compound  symmetry  case  lab value  theory  coherence fraction κ_C/κ_L at room temperature (MLIP, BTE) [%]  four-phonon scattering rate normalized to the total rate for heat-carrying phonons at room temperature (BTE with MLP force constants) [%]  mean free path above which phonons carry half of the heat at room temperature (Boltzmann transport, machine-learned potential) [nm]  κ_L along a at room temperature (MLIP, BTE) [W m⁻¹ K⁻¹]  lattice thermal conductivity along the b axis at room temperature from the Boltzmann transport equation with a machine-learning potential [W m⁻¹ K⁻¹]  c-axis phonon thermal conductivity κ_ph at room temperature (Boltzmann transport equation, MLFF) [W m⁻¹ K⁻¹]
NaV3O8  P2_1/m, #11  temperature: 300  -  Boltzmann equation in PET-MAD, on a structure that the potential relaxed and DFT didn't  19.22  10.9  6.0  0.97  5.43  1.88
RbKTiMoN4  Pca2_1, #29  temperature: 300  -  Boltzmann equation in PET-MAD, on a structure that the potential relaxed and DFT didn't  58.80  22.4  2.2  1.31  1.30  1.38
RhIrS3  R-3, #148  temperature: 300  -  Boltzmann equation in PET-MAD, on a structure that the potential relaxed and DFT didn't  1.93  1.7  180.7  15.54  15.54  15.94
Ga3AsS3  Cm  temperature: 300  -  Boltzmann equation in PET-MAD, on a structure that the potential relaxed and DFT didn't  0.39  9.8  107.5  12.49  16.28  8.82
TlCdSbS3  Pmn21  temperature: 300  -  Boltzmann equation in PET-MAD, on a structure that the potential relaxed and DFT didn't  30.00  14.7  12.6  0.55  0.32  0.45
NaCoGe2O6  Cm, #8  temperature: 300  -  Boltzmann equation in PET-MAD, on a structure that the potential relaxed and DFT didn't  2.59  7.8  38.2  20.52  20.62  3.32
Ag2InGaTe4  I-42m, #121  temperature: 300  -  Boltzmann equation in PET-MAD, on a structure that the potential relaxed and DFT didn't  4.00  23.0  70.9  2.34  2.34  1.99
MgZnS2  P-4m2, #115  temperature: 300  -  Boltzmann equation in PET-MAD, on a structure that the potential relaxed and DFT didn't  0.33  9.0  109.4  22.46  22.46  17.16
Zn2AsN3  Imm2, #44  temperature: 300  -  Boltzmann equation in PET-MAD, on a structure that the potential relaxed and DFT didn't  0.37  4.4  230.4  48.55  44.83  44.10
Ag2ZnGeSe4  I-4  temperature: 300  -  Boltzmann equation in PET-MAD, on a structure that the potential relaxed and DFT didn't  22.12  30.2  5.8  0.63  0.63  0.52
AgSbS2  C2/c  temperature: 300  AgSbS2 (alloy, Fm-3m): thermal conductivity 0.4 W/(m K) (300 K); AgSbS2 (phase not stated): thermal conductivity 0.5 W/(m K) (298 K)  Boltzmann equation in PET-OMat, on a structure that the potential relaxed and DFT didn't  31.50  23.0  8.7  0.57  0.46  0.51
K6Mg3As4S13  R3c, #161  temperature: 300  -  Boltzmann equation in PET-MAD, on a structure that the potential relaxed and DFT didn't  67.39  23.0  8.0  0.32  0.32  0.36
Li3Nb3MoRu4Ge4  R3m, #160  temperature: 300  -  Boltzmann equation in PET-MAD, on a structure that the potential relaxed and DFT didn't  1.54  4.7  44.0  17.26  17.26  12.67
CaPt3O6  Cmmm, #65  temperature: 300  -  Boltzmann equation in PET-MAD, on a structure that the potential relaxed and DFT didn't  0.49  3.9  168.0  45.62  34.22  53.83
GdGeRuO6  P312  temperature: 300  -  Boltzmann equation in PET-OMat, on a structure that the potential relaxed and DFT didn't  3.95  5.1  27.8  6.23  6.23  5.38
Hf2ZrN4  R-3m, #166  temperature: 300  -  Boltzmann equation in PET-MAD, on a structure that the potential relaxed and DFT didn't  14.80  8.8  10.3  5.37  5.37  4.33
LiCuO2  C2/m, #12  temperature: 300  -  Boltzmann equation in PET-MAD, on a structure that the potential relaxed and DFT didn't  2.50  15.4  12.3  4.48  29.52  5.01
Mg3TeSe2  Imm2, #44  temperature: 300  -  Boltzmann equation in PET-MAD, on a structure that the potential relaxed and DFT didn't  0.54  13.8  97.6  14.37  11.80  11.78
K3InSb2  Ibam, #72  temperature: 300  -  Boltzmann equation in PET-MAD, on a structure that the potential relaxed and DFT didn't  21.00  16.0  8.6  0.59  0.44  0.62
Tl2Ag4La4Te9  C2/m, #12  temperature: 300  -  Boltzmann equation in PET-MAD, on a structure that the potential relaxed and DFT didn't  38.20  22.6  3.1  0.28  0.50  0.28
Ag2ZnSnTe4  I-4  temperature: 300  -  Boltzmann equation in PET-MAD, on a structure that the potential relaxed and DFT didn't  3.98  22.9  93.4  1.97  1.97  1.86
Be2B2O5  Cmc2_1, #36  temperature: 300  -  Boltzmann equation in PET-MAD, on a structure that the potential relaxed and DFT didn't  0.72  2.1  120.5  47.83  59.41  80.71
NaScS2  P-3m1, #164  temperature: 300, grain: 20  -  Boltzmann equation in PET-MAD, on a structure that the potential relaxed and DFT didn't  2.09  11.5  13.6  8.07  8.07  2.82
CuNbSe3  Pnma, #62  temperature: 300  -  Boltzmann equation in PET-MAD, on a structure that the potential relaxed and DFT didn't  4.00  11.0  16.7  1.25  5.29  0.63